{"formula": "In7NSb6", "sg": "R3m, no. 160", "xc": "PET-OMat-S (machine-learned potential)", "remark": "without LO-TO splitting", "top optical phonon [cm⁻¹]": 467}
{"formula": "As4Cd2GeSi", "sg": "P1, no. 1", "xc": "PET-OMat-S (machine-learned potential)", "remark": "without LO-TO splitting", "top optical phonon [cm⁻¹]": 358}
{"formula": "Pt2TaW3", "sg": "Cmmm, no. 65", "xc": "DFT-HSE06", "remark": "without LO-TO splitting", "top optical phonon [cm⁻¹]": 222}
{"formula": "AgCu2", "sg": "P63/mmc, no. 194", "xc": "PET-OMAD-S (machine-learned potential)", "remark": "without LO-TO splitting", "top optical phonon [cm⁻¹]": 235}
{"formula": "21H-CSi", "case": "+1.5% biaxial strain in the (0001) plane", "xc": "DFT-PBEsol", "remark": "without LO-TO splitting", "top optical phonon [cm⁻¹]": 935, "experiment": "unstrained CSi (3-layer polytype, F-43m): highest zone-centre phonon 795 cm⁻¹ (Raman)"}
{"formula": "LaHgSbS", "sg": "R-3m", "xc": "MACE-MPA-0 (machine-learned potential)", "remark": "without LO-TO splitting", "top optical phonon [cm⁻¹]": 215}
{"formula": "Mg6O2OsS6", "sg": "I4/mmm, no. 139", "xc": "PET-OMat-S (machine-learned potential)", "remark": "without LO-TO splitting", "top optical phonon [cm⁻¹]": 559}
{"formula": "Cl", "sg": "Cmce, no. 64", "case": "at 6 GPa", "xc": "PET-OMat-S+D3(BJ) (machine-learned potential)", "remark": "without LO-TO splitting", "top optical phonon [cm⁻¹]": 467, "experiment": "Cl (Cmce) at ambient pressure: highest zone-centre phonon 540 cm⁻¹ (15 K, Raman spectroscopy)"}
{"formula": "Ag2Ge4O9", "sg": "Pca21, no. 29", "xc": "DFT-PBEsol", "remark": "without LO-TO splitting", "top optical phonon [cm⁻¹]": 838}
{"formula": "C6Hf5Ta", "sg": "C2/m, no. 12", "xc": "PET-OMAD-S (machine-learned potential)", "remark": "without LO-TO splitting", "top optical phonon [cm⁻¹]": 689}
{"formula": "BiPtS", "sg": "P213, no. 198", "xc": "PET-MAD-S 1.6 (machine-learned potential)", "remark": "without LO-TO splitting", "top optical phonon [cm⁻¹]": 249}
{"formula": "Ag2Au2Cu", "sg": "I4mm, no. 107", "xc": "DFT-PBEsol", "remark": "without LO-TO splitting", "top optical phonon [cm⁻¹]": 200}